First-principles data

crystal, symmetry, case, method, result, experiment
MnP-type PtGe, Pnma, -, TPSS, electronic DOS in a window of about ±0.2 eV centered on the Fermi energy 0.241 states/eV per atom, -
Ti3Nb2Cu5, P3m1, -, PET-OMat-S (machine-learned potential), cell volume per atom 15.0 Å^3/atom, -
CoPt, Pm-3m, -, DFT-r2SCAN, magnetic moment 1.22 Bohr magnetons per atom, CoPt (P4/mmm): saturation moment per atom 1.2 μB (magnetization)
SnGe7S2Se6, Pm, +0.8% biaxial strain in the (001) plane, rev-vdW-DF2, cell volume per atom 23.7 Å^3/atom, -
Al2InGaO6, R3, -, HSE06@PBE, calculated E_g 5.01 eV, -
ordered NaTa0.5Nb0.5O3, P4/mmm, -, HSE06@PBE, calculated E_g 3.53 eV, -
orthorhombic perovskite RbNbO3, -, uniaxial strain ε = +2.4% along [001], DFT-PBEsol, calculated direct band gap 3.201 eV, -
PtNiSi, F-43m, -, DFT-r2SCAN, electronic DOS in a window of about ±0.2 eV centered on the Fermi energy 0.565 states/eV per atom; mean carrier speed at the Fermi energy 7.212 10⁵ m/s, -